First-principles data

- ordered Sn₀.₄Ge₀.₆ in R3m: GFN1-xTB (tight binding) volume 27.5 A^3/atom
- KRbCdSnCl₆ in R3: r²SCAN+rVV10 volume 29.3 A^3/atom
- C15b MgSnCu₄: MS-B86bl volume 14.3 A^3/atom
- InAlB2P4 in Pmm2: AM05 volume 16.9 A^3/atom
- CaZnGeS₄ in I4̄: PET-OMat-S+D3(BJ) (machine-learned potential) volume 21.6 A^3/atom
- ScGa₄AlP₆ (scandium gallium aluminum phosphide) in P3m1: DFT (r2SCAN) volume 21.2 A^3/atom
- AgTl₃P₂Se₂ in P4̄m2: vdW-DF3-opt1 volume 28.3 A^3/atom
- K₂HfTeO₆ in Fm3̄m, -2.4% uniaxial strain along [001]: r²SCAN+D3(BJ) volume 12.5 A^3/atom
- Li₆S₂Se in I4/mmm: OFR2 volume 15.7 A^3/atom
- intermetallic SrPt₂Hg₃ in P6/mmm: MS-B86bl volume 22.7 A^3/atom
- Rb₂PdF₂I₂ in Pmm2: DFT (r2SCAN) volume 31.4 A^3/atom
- Co₄HfNbSi₄ (cobalt hafnium niobium silicide) in Cmmm, +1.6% uniaxial strain along [100]: HSE12s volume 12.7 A^3/atom
- NiSi₂ (nickel silicide) in Fm3̄m, +2.25% biaxial strain in the (110) plane: hybrid DFT (HSE06) volume 13.3 A^3/atom; vs experiment: unstrained NiSi2 (Fm-3m): volume 13.17 Å³/atom (diffraction)
- Cd₅HgSe₆ (cadmium mercury selenide) in P31m: DFT-PBEsol volume 28.3 A^3/atom
- CdSnAsSb in R3m: OFR2 volume 30.9 A^3/atom
- intermetallic AlZr₃Ti₂ in P4/mmm: DFT (r2SCAN) volume 20.1 A^3/atom
- SrCuIn in C2/m: DFT-PBEsol volume 24.4 A^3/atom
- antiperovskite Ti₃InN, +2% biaxial strain in the (001) plane: DFT (LDA) volume 14.1 A^3/atom
- AlBP₂ in Pmn2₁, +2.4% uniaxial strain along [001]: MACE-MPA-0 (machine-learned potential) volume 16.0 A^3/atom
- CIN in R3m, at 4 GPa: r²SCAN+D3(BJ) volume 20.3 A^3/atom
- Sr8CoIrAu2 in I4/mmm: DFT (r2SCAN) (remark: doubtful: the cell isn't fully relaxed) volume 35.6 A^3/atom
- wurtzite MgSe, +1.5% uniaxial strain along [1-100]: PET-OMat-S+D3(BJ) (machine-learned potential) volume 26.0 A^3/atom
- Al₃N₂P in P3m1: hybrid DFT (HSE06) volume 13.2 A^3/atom
- In₄GaP₃Sb₂ in R3m, +0.8% biaxial strain in the (11-20) plane: SOGGA volume 27.8 A^3/atom
- intermetallic Li₂Zn₃Al in R3̄m: MACE-MPA-0 (machine-learned potential) volume 16.3 A^3/atom
- Ca₂AgO₆I in R3, +4.5% uniaxial strain along [1-100]: MACE-MPA-0+D3(BJ) (machine-learned potential) volume 14.3 A^3/atom
- intermetallic Ti₃Al₅ in P4/mmm: SevenNet-l3i5 (machine-learned potential) volume 15.8 A^3/atom
- Mg₄Zn₃O₇ (magnesium zinc oxide) in I4/mmm: DFT (r2SCAN) volume 9.5 A^3/atom
- LaZr₂NbO₈ (lanthanum zirconium niobium oxide) in I4̄: hybrid DFT (HSE06) volume 12.4 A^3/atom
- intermetallic TaVSn₂ in I4mm: r²SCAN+rVV10+SOC volume 20.5 A^3/atom
- intermetallic Mo₂RuNi in P4/mmm: DFT-PBEsol volume 13.5 A^3/atom
- Mo₂RhS₂Se₄ in P3m1: optB88-vdW volume 20.8 A^3/atom